First-principles data

compound; symmetry; system; method; result; measured
MoWS3Se; P3m1, No. 156; -; DFT (LDA); heat of formation -0.95 eV atom⁻¹; -
Ba8As4OH2; I4/mmm, No. 139; -; DFT-HSE06; computed minimum vertical band gap 1.201 eV; -
palladium monogermanide; P213, No. 198; -; DFT-PBEsol; "calculated density 9.654 g/cc; mean nearest-neighbour (NN) spacing 2.628 Å; a 4.976 Å; average Pd-site bond length (13 nearest neighbors) 2.853 Å"; -
SnGaYMgN4; Pm, No. 6; -; PET-OMat-S (machine-learned potential); "polycrystalline shear modulus in the Voigt-Reuss-Hill approximation 49.01 GPa; VRH-averaged elastic modulus E 129.2 GPa"; -
low clinoenstatite magnesium metasilicate; -; -1.6% biaxial strain in the (010) plane; mBJ; average electron effective mass 0.50 m_e; -
AgAl; C2/m, No. 12; -; PBE+D4; atomic volume 16.3 Å3/atom; AgAl (R-3m): volume = 17.18 Å³/atom (diffraction)
lead dichloride; -; two-dimensional (2D) nanosheet, +1.5% biaxial strain in its plane; DFT-PBE; lowest optical phonon frequency at Γ (imaginary shown as negative) 70.39 cm⁻¹; -
SnCdMgGeO6; R3, No. 146; +1% uniaxial strain along [1-100]; RPBE; reciprocal of the direction-averaged inverse hole effective mass 2.028 m_e; -